First-principles data

Ca$_{2}$Ru$_{4}$Ge$_{2}$AsP (#38) by DFT-PBEsol -> cell volume per atom 17.1 A^3/atom
W$_{5}$Al (#123) by DFT-PBEsol -> cell volume per atom 15.5 A^3/atom
Cs$_{2}$TiBr$_{4}$Cl$_{2}$ (#139) by r2SCAN+D3(BJ)-ATM -> cell volume per atom 32.7 A^3/atom
BiIn$_{2}$SbTe$_{6}$ (#8) by r2SCAN+D3(BJ) -> cell volume per atom 32.7 A^3/atom
HfZrV$_{2}$Sn$_{2}$ (#63) by DFT-HSE06 -> cell volume per atom 19.1 A^3/atom
Y$_{2}$ScInN$_{4}$ (#65), under an applied pressure of 7.5 GPa by DFT-r2SCAN -> cell volume per atom 12.9 A^3/atom
Cu2GeSe2Te (Imm2) by DFT-r2SCAN -> cell volume per atom 23.2 A^3/atom
PbRuTeO$_{6}$ (#149) by SevenNet-0 (machine-learned potential) -> cell volume per atom 14.7 A^3/atom
Nb$_{4}$InGaC$_{2}$ (#187) by BEEF-vdW -> cell volume per atom 15.3 A^3/atom
cubic zirconium trialuminide by HISS+SOC -> cell volume per atom 16.9 A^3/atom [observed: ZrAl3 (I4/mmm): volume 17.28 Å³/atom (diffraction)]
Zn2SnSe4 (I-4), at 3 GPa by OFR2 -> cell volume per atom 23.4 A^3/atom
PtGe$_{2}$ (platinum digermanide) (#225) by rMS-RPBEl -> cell volume per atom 18.1 A^3/atom [observed: PtGe2 (Pnnm): volume 17.39 Å³/atom (diffraction)]
MgZnSe2 (P3m1), at 3 GPa by DFT-PBEsol -> cell volume per atom 23.1 A^3/atom
Sr$_{2}$BaBN$_{3}$ (#123) by DFT (LDA) -> cell volume per atom 18.1 A^3/atom
SrCa$_{2}$Mg$_{6}$N$_{6}$ (#162) by WC -> cell volume per atom 13.7 A^3/atom
Hf$_{3}$Te$_{2}$ (#139), biaxially strained by -0.75% in the (001) plane by optB88-vdW -> cell volume per atom 25.0 A^3/atom
FeGa$_{2}$Si (#194), biaxially strained by -2.4% in the (0001) plane by DFT-HSE06 -> cell volume per atom 12.8 A^3/atom
layered lithium cobalt dioxide, uniaxial strain ∥ [1$\bar{1}$00]: +3.6% by PBEsol+U -> cell volume per atom 8.0 A^3/atom [observed: unstrained LiCoO2 (R-3m): volume 8.04 Å³/atom (298 K, diffraction)]
Fe$_{4}$AlGaB$_{4}$ (#12) by DFT-r2SCAN -> cell volume per atom 9.1 A^3/atom
KGaSnS$_{4}$ (#82), biaxially strained by +1.5% in the (001) plane by TM -> cell volume per atom 27.2 A^3/atom
In$_{5}$Ga$_{2}$As$_{3}$P$_{4}$ (#160) by PET-MAD-S 1.6 (machine-learned potential) -> cell volume per atom 25.3 A^3/atom
SrLaAgSSe$_{2}$ (#63) by DFT-HSE06 -> cell volume per atom 26.5 A^3/atom
Sc$_{2}$FeRu (#123) by MACE-MPA-0 (machine-learned potential) -> cell volume per atom 16.2 A^3/atom
Ti$_{2}$ZnSi (#123) by DFT-HSE06 -> cell volume per atom 14.8 A^3/atom
ordered MgS$_{0.5}$Te$_{0.5}$ (#122) by SCAN+rVV10 -> cell volume per atom 27.3 A^3/atom
Ca$_{8}$AgPd$_{3}$ (#89) by MACE-MPA-0 (machine-learned potential) -> cell volume per atom 28.9 A^3/atom
Sn$_{2}$PtSSe$_{5}$ (#156) by r2SCAN+rVV10 -> cell volume per atom 24.0 A^3/atom
CaCu4P2 (R-3m) by DFT-r2SCAN -> cell volume per atom 14.7 A^3/atom
CsPSSe$_{2}$ (#71), uniaxial strain ∥ [100]: +0.8% by MS1 -> cell volume per atom 36.9 A^3/atom
Mg$_{2}$ZnSSe$_{2}$ (#44) by mBEEF -> cell volume per atom 24.0 A^3/atom
ICl (P21/c) by rVV10 -> cell volume per atom 33.3 A^3/atom [observed: volume 35.72 Å³/atom (diffraction)]
La$_{2}$S$_{3}$ (dilanthanum trisulfide) (#62) by MACE-MPA-0+D3(BJ) (machine-learned potential) -> cell volume per atom 24.3 A^3/atom [observed: volume 25.78 Å³/atom (diffraction)]